Pd1 Si1 Zr1 [Pnma], (101) surface plane
functional: GGA-PBEsol
work function Φ: 3.70 eV

cubic dititanium carbide, (100) surface plane
functional: RPBE
RPBE ΔE_ads(*H): -0.88 eV

Al1 Cu2 Ga1 S4 [I-4]
functional: DD-r²SCANH with spin-orbit coupling
theoretical bandgap energy: 2.84 eV

Ba7 Ca1 O36 Ti20 [P1]
functional: r²SCAN+U
magnetic moment per atom: 0.06 μB per atom

LaNi2Ge2 [I4/mmm]
functional: r2SCAN meta-GGA
ΔEf: -0.70 eV atom⁻¹

Ag2 Cd1 S4 Si1 [Pc]
functional: r2SCAN meta-GGA
bulk modulus B0: 60 GPa

PbMg7Hg4Zn4S16 [I-4], (100) surface
functional: r2SCAN meta-GGA
γ_surf: 0.49 J/m^2

C2 Ta1 Th1 [Pnma], (101) surface plane
functional: r2SCAN meta-GGA
γ_surf: 1.96 J/m^2

dimolybdenum carbide [P-31m]
functional: r2SCAN meta-GGA
G-modulus: 155 GPa
modulus of elasticity in tension: 399 GPa
observed: Mo2C (Pbcn): shear modulus = 139 GPa (ultrasonic pulse-echo); Mo2C (β, hcp, P63/mmc): Young's modulus = 533 GPa

Mg1 O6 Pa2 [Immm]
functional: r2SCAN meta-GGA
magnetic moment per atom: 0.00 μB per atom

Ag3 P2 Tl3 [R-3m]
functional: r²SCAN+rVV10
G-modulus: 9 GPa
modulus of elasticity in tension: 25 GPa

Ga2 Sb4 Si1 Zn1 [I-42m]
functional: r²SCAN+rVV10
ρ: 5.38 g/cc
decomposition energy (negative if stable): 21 meV per atom
cohesive energy: 3.07 eV atom⁻¹

GeNbSe [P4/nmm], (001) surface
functional: r2SCAN meta-GGA
γ_surf: 0.06 J/m^2

Ag2GeTeS2 [Imm2], (011) surface
functional: r²SCAN+rVV10
γ_surf: 0.38 J/m^2

skippenite (Bi2TeSe2), (0001) surface plane
functional: r²SCAN+rVV10
γ_surf: 0.16 J/m^2

Cd1 Mg4 Se5 [P3m1], Li_Mg
functional: r²SCAN+rVV10, against HSE06's band edges
energy separation between the deepest defect level and the nearest band edge: 0.52 eV
EA − EV: 0.52 eV